Computed values

Calculations on Ru₃Ta [Pm-3m] (+0.5% uniaxial strain along [110]) with LDA (remark: doubtful: the k-mesh, or the interpolation on it, may be too coarse) yield an E(ε) − E(0) of 0.351 meV atom⁻¹ and an applied uniaxial stress (σ > 0 for tension) of 1.970 GPa. With PBE, we obtain for antiperovskite CNi₃Zn (+2% biaxial strain in the (001) plane) a density of states within about 0.2 eV of the Fermi energy of 0.832 states/eV per atom and an E(ε) − E(0) of 8.929 meV atom⁻¹. Calculations on HfTiSi2 [Cmmm] with PBEsol yield a density of states within about 0.2 eV of the Fermi energy of 0.492 states/eV per atom and an average band velocity magnitude at EF of 4.049 10⁵ m/s. With PBEsol, we obtain for Al₂CaHfO₆ [Imm2] (at 9 GPa) a cell parameter a of 5.132 Å, a b-axis length of 7.278 Å, a lattice constant c of 5.106 Å, a density ρ of 6.417 g/cm^3, a nearest-neighbor distance averaged over all atoms of 1.914 Å and a shortest Hf nearest-neighbour distance of 2.053 Å. Calculations on ordered Hg₀.₂₅Zn₀.₇₅S [P-4m2] (-2.4% biaxial strain in the (001) plane) with PBEsol yield a volume per atom of 20.2 A^3/atom. With PBEsol, we obtain for Cs2TeBr6 [Fm-3m] (on the lattice of Cs2TeI6) (remark: without LO-TO splitting) a top zone-centre optical mode of 191 1/cm. Calculations on GaIn₂P₃ [P3m1] with LDA yield an E_f of -0.25 eV atom⁻¹. With PBEsol, we obtain for Ge₇SeTe₆ [R3] a directionally averaged hole effective mass (harmonic mean) of 0.135 m0, a G_VRH of 28.75 GPa, an isotropic Young's modulus in the Voigt–Reuss–Hill (VRH) scheme of 69.88 GPa, an elastic modulus C11 of 101.5 GPa and an elastic modulus C12 of 20.35 GPa. Calculations on Al₅Nb [P6₃22] with PET-MAD-S 1.6 (machine-learned potential) yield a B0 of 108 GPa. Calculations on PbSr [Cmcm] (-1% uniaxial strain along [100]) with MACE-MPA-0 (machine-learned potential) yield an E(ε) − E(0) of 0.532 meV atom⁻¹ and an applied uniaxial stress (σ > 0 for tension) of -0.454 GPa. With vdW-DF-C09, we obtain for AlBi₂FeO₆ [Pmm2] (remark: not the ground state) a max. atomic spin moment ms of 3.905 μB. With PBE+U, we obtain for O₇RbS₂V [P1] a volume per atom of 15.8 A^3/atom. With PBEsol, we obtain for Ru₂TaTi [P4/mmm] (+1% uniaxial strain along [001]) a density of states within about 0.2 eV of the Fermi energy of 0.784 states/eV per atom, an average band velocity magnitude at EF of 3.319 10⁵ m/s, an E(ε) − E(0) of 0.448 meV atom⁻¹ and an applied uniaxial stress (σ > 0 for tension) of 1.534 GPa. Calculations on CdO₄SnZn₂ [P1] with PBE yield a volume per atom of 14.8 A^3/atom. Calculations on NbO₄Ti [I-4m2] (on the lattice of NbWO4) with PBE yield a nearest-neighbor distance averaged over all atoms of 2.001 Å and an average distance from the Ti site to its 6 nearest neighbors of 2.003 Å. With LDA (VWN), we obtain for HfV [P-6m2] (at 10 GPa) a net magnetic moment μ of 0.37 μ_B/atom. With PBE, we obtain for GeNbNi [Pnma] a volume per atom of 14.5 A^3/atom. With PBE, we obtain for O₂Si [Cc] a volume per atom of 15.8 A^3/atom. Experiment gives O2Si (Cc) a volume of 14.74 Å³/atom (diffraction). Calculations on Al₂As₃Ga [Cm] with GFN1-xTB (tight binding) yield a volume per atom of 22.4 A^3/atom. With r2SCAN, we obtain for C₃Nb₂Ta [Immm] (-1.5% uniaxial strain along [001]) a cell parameter a of 3.182 Å, a b-axis length of 4.485 Å, a lattice constant c of 9.356 Å, a density ρ of 10.02 g/cm^3, a nearest-neighbor distance averaged over all atoms of 2.224 Å and a shortest Ta nearest-neighbour distance of 2.212 Å. Calculations on CCl₂P₂Sr₂ [C2/m] (-3% biaxial strain in the (001) plane, other dimensions held) with LDA yield a me* of 1.39 m0. With r2SCAN, we obtain for BaSe₃ [P-42₁m] (+2.25% biaxial strain in the (001) plane) a lowest Γ-point phonon frequency excluding acoustic modes (imaginary reported as negative) of 53.06 1/cm. Calculations on HfNbS₄ [P-3m1] with PBE+D3(BJ) yield a volume per atom of 19.9 A^3/atom. With PET-OMat-S (machine-learned potential), we obtain for GaN₅Y₄ [R3m] a G_VRH of 31.60 GPa, an isotropic Young's modulus in the Voigt–Reuss–Hill (VRH) scheme of 86.57 GPa, an elastic modulus C11 of 163.4 GPa, an elastic modulus C12 of 88.17 GPa, an elastic modulus C13 of 73.67 GPa and an elastic modulus C33 of 200.6 GPa. With LDA, we obtain for CoIrNbNi [Pmmm] a volume per atom of 12.5 A^3/atom. Calculations on Cu₆Pt [R-3m] (-3% biaxial strain in the (0001) plane, other dimensions held) with WC yield a density of states within about 0.2 eV of the Fermi energy of 0.317 states/eV per atom. Calculations on alpha-CaF₂ (+4.5% shear strain between [001] and [110]) with PBEsol yield a lowest Γ-point phonon frequency excluding acoustic modes (imaginary reported as negative) of 228.6 1/cm, a mean electronic dielectric constant ε∞ of 2.316 and an isotropically averaged refractive index n(λ → ∞) of 1.522. Experimentally, unstrained CaF2 (Fm-3m) has an electronic permittivity of 2.04 and a refractive index of 1.43 (mean index). With PBEsol, we obtain for Cu2CdMnCl6 [R3] a volume per atom of 22.0 A^3/atom. With BLYP, we obtain for a nanosheet of BiITe (+2% biaxial strain in its plane) a calculated minimum direct energy gap of 1.557 eV. With LDA, we obtain for MoO₈V₃ [C2/m] a net magnetic moment μ of 0.00 μ_B/atom. With LDA, we obtain for ordered NiS₀.₅Te₀.₅ [R3m] a volume per atom of 16.2 A^3/atom. Calculations on cubic NZr with revPBE yield an elastic modulus C44 of 119.8 GPa, a polycrystalline Poisson's ratio ν (Hill average) of 0.246, a polycrystalline longitudinal sound velocity of 7.847 km/s, an aggregate shear-wave velocity VS of 4.554 km/s and a θD from elastic constants of 652.9 K. In the lab, it shows a C44 of 138 GPa (295 K, neutron scattering), a Poisson's ratio of 0.26 and a Debye temperature of 515 K (B1, calorimetric, computed per mole of metal atoms, not per mole of all atoms, low-temperature specific heat).